Simulation summary

formula; symmetry; expt.; functional; result
CoZr₂; No. 140; -; r²SCAN0; "Zr spin moment 0.32 Bohr magnetons; Co spin moment 1.83 Bohr magnetons"
Au₂Zr; No. 139; -; vdW-DF3-opt2; Zr spin moment 0.00 Bohr magnetons
AuBe5-type ZrNi5; F-43m; -; r²SCAN0; "Zr spin moment 0.13 Bohr magnetons; Ni spin moment 1.17 Bohr magnetons"
cubic Laves phase Fe₂Zr; -; ordered moment = 0.32 μB (for Zr, opposite to the moments of iron, at 4.2 K, by polarised neutron diffraction, on a single crystal), ordered moment = 2.11 μB (single crystal, for Fe, 4.2 K, polarized and unpolarized neutron diffraction); DFT (PBEsol); "Zr spin moment 0.32 Bohr magnetons; Fe spin moment 1.73 Bohr magnetons"
B2 ZrCo; Pm-3m; -; RPBE; "Zr spin moment 0.09 Bohr magnetons; Co spin moment 1.17 Bohr magnetons"
C15 Zn₂Zr; No. 227; -; r²SCANh; Zr spin moment 0.69 Bohr magnetons
AlZr₃; No. 221; -; revPBE+D3; Zr spin moment 0.00 Bohr magnetons